Simulation summary

* Bi8 Ni4 Pb4 Tl1 (Pm, monoclinic), (1 0 1) facet, no spin: r2SCAN surface energy γ 0.13 J/m²
* As1 K3 Se3 W1 (Pnma, orthorhombic): r2SCAN density ρ 3.94 g/cm^3, E_compound − E_competing phases 21 meV atom⁻¹, cohesive energy 3.55 eV/atom
* defect chalcopyrite zinc indium telluride: G₀W₀@r²SCAN theoretical fundamental band gap from G₀W₀ 1.93 eV; vs experiment: band gap = 1.4 eV (roughly, a direct gap, at an unstated temperature, by optical absorption)
* F13 Li2 Mg10 N3 (I4/mmm, tetragonal): r²SCAN+rVV10 density ρ 3.12 g/cm^3, E_compound − E_competing phases 74 meV atom⁻¹, cohesive energy 4.63 eV/atom
* Co4 Ga3 Y5 (Pm, monoclinic), Va_{Y}^{0}, Y-rich: r2SCAN ΔE_f 0.43 eV
* diniobium pentoxide (P4_12_12, tetragonal): r2SCAN density ρ 4.51 g/cm^3, E_compound − E_competing phases 6 meV atom⁻¹, cohesive energy 6.75 eV/atom; vs experiment: Nb2O5 (phase not stated): density = 4.47 g/cm³ (given as specific gravity), cohesive energy = 6.85 eV per atom (atomization enthalpy at 298 K, from measured heats, thermochemical cycle)
* La2WO6 (C2/c): r2SCAN bulk modulus B 103 GPa
* Al1 Ge5 Y10 (Amm2, orthorhombic): r2SCAN density ρ 5.18 g/cm^3, E_compound − E_competing phases 5 meV atom⁻¹, cohesive energy 4.84 eV/atom, N(E_F) 0.49 per eV per atom
* scandium orthoaluminate (R3c, rhombohedral), Cl_{i}: the study of a defect (r²SCAN, against HSE06's band edges) formation energy of the defect with the Fermi level at mid-gap, under growth conditions that favour it 7.32 eV, mid-gap formation enthalpy ΔH_f of the Cl interstitial (Δμ_Cl = 0 relative to the element) 6.12 eV
* NaAg3Ti4O12 (Im-3): r2SCAN volume 10.8 Å3/atom
* UHf3C4 (Cmmm), (201) surface: r2SCAN (remark: on (201), N next to U, H to C) r²SCAN co-adsorption energy of adjacent NH3 fragments -0.79 eV
* O14 P5 Sc1 (Pnma, orthorhombic): HSE06 theoretical E_g^dir 6.56 eV
* pyrochlore Lu2V2O7: r²SCAN+U volume 11.0 Å3/atom
* F1 O3 Sc1 Sr2 (P4/nmm, tetragonal): HSE06 theoretical E_g^dir 5.50 eV, theoretical electronic band gap E_g with SOC included 5.22 eV; vs experiment: F1 O3 Sc1 Sr2 (K2MgF4-type layered perovskite, I4/mmm): band gap = 5.38 eV (powder, diffuse reflectance spectroscopy)
* Pt2 Re1 (P-3m1, trigonal), (01-12) facet: r²SCAN+rVV10 E_vac − E_F 5.07 eV
* Bi1 Mg1 Rb1 (P4/nmm, tetragonal): r²SCAN+rVV10 volume 35.2 Å3/atom